{"formula": "Bi₃Cd₃S₂Sc₃Se", "sg": "Cm", "xc": "DFT-r2SCAN", "cell volume per atom [Å³ per atom]": 31.9}
{"formula": "As₄Cd₂GeSi", "sg": "I4̄", "xc": "DFT-r2SCAN", "cell volume per atom [Å³ per atom]": 24.6}
{"formula": "AlIn₃N₃Sb", "sg": "R3m", "xc": "DFT-HSE06", "cell volume per atom [Å³ per atom]": 18.0}
{"formula": "Al₂AsP", "sg": "P4̄m2", "case": "ε_[001] = +2.4%, uniaxial", "xc": "DFT (LDA)", "cell volume per atom [Å³ per atom]": 21.4}
{"formula": "CSbZr₂", "sg": "R3̄m", "xc": "DFT-r2SCAN", "cell volume per atom [Å³ per atom]": 18.3}
{"formula": "MoV₄W₃", "sg": "Fmmm", "xc": "DFT-PBEsol", "cell volume per atom [Å³ per atom]": 14.3}
{"formula": "Br₂ClCs₂I₃Pb", "sg": "Fmm2", "xc": "DFT-HSE06", "cell volume per atom [Å³ per atom]": 43.7}
{"formula": "LaFeCo2", "sg": "C2/m", "xc": "DFT-PBEsol", "remark": "doubtful: it relaxed to a cell whose proportions differ from the given one's by over 8%", "cell volume per atom [Å³ per atom]": 16.9}
{"formula": "Ti4WRu", "sg": "P4/mmm", "xc": "TPSS", "cell volume per atom [Å³ per atom]": 15.6}
{"formula": "half-Heusler NiSbV", "case": "pressure: 2.5 GPa", "xc": "DFT (LDA)", "cell volume per atom [Å³ per atom]": 15.6}
{"formula": "β-MoNi₄", "xc": "DFT-PBEsol", "cell volume per atom [Å³ per atom]": 11.2, "observed": "volume 11.66 Å³/atom (diffraction)"}
{"formula": "BeCuP", "sg": "P6₃mc", "xc": "DFT-PBEsol", "cell volume per atom [Å³ per atom]": 13.2}
{"formula": "Al₂AsGaP₂", "sg": "I4̄m2", "xc": "DFT-PBEsol", "cell volume per atom [Å³ per atom]": 21.1}
{"formula": "LaPtNi", "sg": "Imma", "xc": "r2SCAN+SOC", "cell volume per atom [Å³ per atom]": 18.2}
{"formula": "LaYPt2", "sg": "Amm2", "xc": "HISS", "cell volume per atom [Å³ per atom]": 23.8}
{"formula": "rhombohedral MoS₂", "xc": "DFT (LDA)", "cell volume per atom [Å³ per atom]": 16.9, "observed": "volume 17.61 Å³/atom (diffraction)"}
{"formula": "Pb2CdSn2S5", "sg": "R-3m", "case": "+1.5% biaxial strain in the (0001) plane", "xc": "PET-MAD-S 1.6 (machine-learned potential)", "cell volume per atom [Å³ per atom]": 24.9}
{"formula": "Hf2SnSSe5", "sg": "Cm", "case": "+2% uniaxial strain along [010]", "xc": "PET-OMat-S+D3(BJ) (machine-learned potential)", "cell volume per atom [Å³ per atom]": 24.8}
{"formula": "BaMg2P2O8", "sg": "R-3", "xc": "DFT-PBEsol", "cell volume per atom [Å³ per atom]": 12.0}
{"formula": "Al₃AsInN₃", "sg": "Pm", "xc": "rMS-RPBEl", "cell volume per atom [Å³ per atom]": 14.4}
{"formula": "Hf₂S", "sg": "P6₃/mmc", "case": "(0001) in-plane biaxial strain of -1.5%", "xc": "DFT-HSE06", "cell volume per atom [Å³ per atom]": 19.0}
{"formula": "AsCuY", "sg": "P6̄m2", "xc": "PET-OMat-S (machine-learned potential)", "cell volume per atom [Å³ per atom]": 19.1}
{"formula": "BrCsO₃", "sg": "R3m", "xc": "DFT (LDA)", "cell volume per atom [Å³ per atom]": 17.0}
{"formula": "Hf₂S₄Se₂Sn", "sg": "Cm", "xc": "rVV10", "cell volume per atom [Å³ per atom]": 24.4}
{"formula": "BMgNaO₃", "sg": "P1̄", "xc": "DFT-r2SCAN", "cell volume per atom [Å³ per atom]": 10.5, "observed": "BMgNaO3 (C2/c): volume 10.02 Å³/atom (295 K, diffraction)"}
{"formula": "BiCsTe₂", "sg": "R3m", "xc": "DFT-r2SCAN", "cell volume per atom [Å³ per atom]": 41.6}
{"formula": "CGaNbTi", "sg": "P6₃mc", "xc": "DFT-r2SCAN", "cell volume per atom [Å³ per atom]": 14.0}
{"formula": "B₆Hf₂Zr", "sg": "P6/mmm", "xc": "WC", "cell volume per atom [Å³ per atom]": 9.9}
{"formula": "F₆PtRb", "sg": "R3̄m", "xc": "DFT-r2SCAN", "remark": "doubtful: the cell's symmetry or starting geometry may have kept it from a lower structure", "cell volume per atom [Å³ per atom]": 16.2}
{"formula": "CaIrAl3", "sg": "I4mm", "xc": "DFT (LDA)", "cell volume per atom [Å³ per atom]": 18.8}
{"formula": "Ba₂Ca₆La₃Sr", "sg": "I4mm", "xc": "HSE12s", "cell volume per atom [Å³ per atom]": 47.4}
{"formula": "AgBrFr₂I₅Lu", "sg": "I4mm", "xc": "OFR2", "cell volume per atom [Å³ per atom]": 40.1}